Pd3Au (I4/mmm, No. 139); LAK; atomic volume: 17.0 Å³/atom
Sn2Zn2SSe3 (R3m, No. 160); evGW@r2SCAN; calculated lowest direct bandgap: 1.645 eV
KSnS3 (P-1, No. 2); RS-DDH; calculated lowest direct bandgap: 3.119 eV
ZnHgSnGeP4 (I-4, No. 82); PBEsol+D3(BJ); atomic volume: 21.6 Å³/atom
PtCl3I (C2/m); r2SCAN+D3(BJ); calculated band gap: 0.56 eV
Y2HfGa5 (I4mm); LDA (VWN); calculated band gap: 0.00 eV
TiCoSi (P4/nmm); SevenNet-l3i5 (machine-learned potential); lowest Γ-point phonon frequency excluding acoustic modes (imaginary reported as negative): 139.4 cm⁻¹
SrP (P-6m2, No. 187); hybrid DFT (HSE06); calculated band gap: 1.15 eV
Co3Si (Pm-3m), +0.75% biaxial strain in the (111) plane; HISS; atomic volume: 11.7 Å³/atom
ZrNb3C2N2 (P3m1, No. 156); DFT (PBEsol); calculated band gap: 0.00 eV
TaRh3 (P63/mmc, No. 194); DFT (r2SCAN); atomic volume: 14.4 Å³/atom [measured: TaRh3 (Pm-3m): volume 14.38 Å³/atom (diffraction)]
In2Ga2N3As (Cm, No. 8); DFT (LDA); density of electronic states g(E) within roughly 0.4 eV on either side of the Fermi level: 0.123 states/eV per atom